Calculated properties

[PBE] L12 Pd3La, -1% (001) biaxial strain: volume = 19 Å³/atom [experimental value: unstrained Pd3La (Pm-3m): volume = 18.89 Å³/atom (diffraction)]
[PET-OMAD-S+D3(BJ) (machine-learned potential)] chalcopyrite GaCuSe2, +1% uniaxial strain parallel to [001] (remark: without LO-TO splitting): highest zone-center phonon = 253 cm-1 [experimental value: unstrained GaCuSe2 (chalcopyrite, I-42d): highest zone-centre phonon = 273 cm⁻¹ (single crystal, E mode, Raman)]
[LAK] WSiC2 (#156): density of states within about 0.2 eV of the Fermi level = 0.358 states/eV per atom
[PBEsol] α-B (R-3m), +0.75% uniaxial strain along [1-100]: lowest optical phonon at the zone centre (negative if imaginary) = 488.5 cm⁻¹
[LDA] HgBr (#139): calculated band gap = 1.8 eV
[r2SCAN] cubic perovskite NbBaO3, -0.75% uniaxial strain parallel to [110]: density of states within about 0.2 eV of the Fermi level = 0.249 states/eV per atom, energy relative to the unstrained cell = 0.568 meV/atom, uniaxial stress, positive in tension = -1.785 GPa
[HSE06@PBE] BiOF (#57): calculated smallest direct gap = 4.454 eV [experimental value: BiOF (P4/nmm): band gap = 3.6 eV (approximate value)]
[PBE] NbScO4 (#115): calculated band gap = 1.9 eV [experimental value: NbScO4 (monoclinic wolframite-type, P2/c): band gap = 4.8 eV (powder, UV-vis diffuse reflectance)]
[PBEsol] GeGa2Te4 (#119): lowest optical phonon at the zone centre (negative if imaginary) = -40.03 cm⁻¹
[SevenNet-0+D3(BJ) (machine-learned potential)] PtHfS4 (#10): shear modulus (Hill average) = 15.97 GPa, Young's modulus (Hill average) = 43.60 GPa, Poisson's ratio (Hill average) = 0.365
[PBEsol] P2FeGaO6 (#160): formation energy = -1.6 eV/atom
[rVV10] HfSnSe2Te2 (Pm): calculated band gap = 0.0 eV